DFT results

Ba5V3O12F apatite
functional: G0W0@r2SCAN
quasi-particle gap from single-shot GW: 6.63 eV

Er3CuSnS7 (space group P63, hexagonal), (10-10) facet
functional: r2SCAN+rVV10
remark: 4f levels left out
semi-local DFT electron affinity (EA): 3.99 eV
semilocal ionisation potential IP = E_vac − EV: 5.79 eV

AlGeSe (space group R-3m, rhombohedral)
functional: r2SCAN+rVV10
density: 4.08 g/cc
formation energy with respect to competing phases: 13 meV/atom
E_coh: 4.08 eV/atom

HgCd2SeS2 (space group Cmc21)
functional: the study of doping limits (r2SCAN+rVV10, against HSE06's band edges)
n-type Fermi-level pinning position below the conduction band edge: -0.51 eV
p-type doping limit above the VBM: 0.09 eV

Ni15CuSi24 (space group P3m1, trigonal)
functional: DFT (r2SCAN)
magnetic moment: 0.00 μ_B/atom

Fe3Ni4Al (space group I4/mmm)
functional: DFT (r2SCAN)
formation energy: -0.21 eV/atom

Y6CuBi2 (space group P-62m, hexagonal), no spin
functional: DFT (r2SCAN)
rigidity modulus: 32.3 GPa
elastic modulus (E): 81.8 GPa

CaCrSi2O6 (space group C2/c)
functional: DFT (r2SCAN)
volume per atom: 11.5 Å3/atom

In2GeSe4 (space group C2/m), Ta on In's site
functional: the study of a defect in HSE06 (in r2SCAN+rVV10's lattice)
HSE06 depth of the defect's deepest level from the nearer band edge: 0.15 eV

LiPdAl2 (space group Fm-3m, cubic)
functional: DFT (r2SCAN)
volume per atom: 13.9 Å3/atom
observed: volume 13.81 Å³/atom (diffraction)

Yb2Zn17 (space group R-3m, rhombohedral)
functional: DFT (r2SCAN)
volume per atom: 15.5 Å3/atom
observed: volume 16.38 Å³/atom (diffraction)

MoPd3 (space group R-3m, rhombohedral)
functional: r2SCAN+rVV10
Wulff shape elongation: 1
degree of flatness of the equilibrium particle shape: 1.14
area fraction of the dominant facet family in the Wulff shape: 27 %
weighted surface energy of the Wulff shape: 2.123 J/m2
E_f of a 5 nm nanoparticle: 0.219 eV/atom
equilibrium morphology sphericity: 0.94

HgZn7Ge8Te8O48 (space group P312)
functional: r2SCANh
theoretical fundamental gap including spin–orbit effects: 3.24 eV
density: 6.42 g/cc
formation energy with respect to competing phases: 15 meV/atom

Sr6CaSn(BO3)6 (space group R-3, rhombohedral), interstitial Mg
functional: the study of a defect (r2SCAN, against HSE06's band edges)
ΔEf of the defect at midgap under optimal growth conditions for its formation: 3.07 eV
ΔEf of the interstitial (EF at mid-gap, μ of the pure element): -0.21 eV

TiP2S6 (space group Fdd2, orthorhombic)
functional: DFT (r2SCAN)
magnetic moment: 0.00 μ_B/atom

Ba2SrI6 (space group P-62m)
functional: r2SCAN+rVV10
formation energy: -2.05 eV/atom